Ba3Zn2As4 (C2/m): calculated and measured properties

Volume
- measured: 28.08 Å³/atom (296 K, diffraction)
- calculated, PET-OMat-S+D3(BJ) (machine-learned potential): 27.57 Å³/atom
- calculated, MACE-MPA-0 (machine-learned potential): 28.7 Å³/atom
- calculated, PBE: 28.71 Å³/atom
- calculated, HISS: 27.97 Å³/atom
- calculated, PET-OMat-S (machine-learned potential): 28.91 Å³/atom
- calculated, r²SCAN: 28.15 Å³/atom
- calculated, r2SCAN+SOC: 28.14 Å³/atom
- calculated, HSE06: 28.2 Å³/atom
- calculated, r2SCAN+rVV10: 27.64 Å³/atom
- calculated, PBEsol: 27 Å³/atom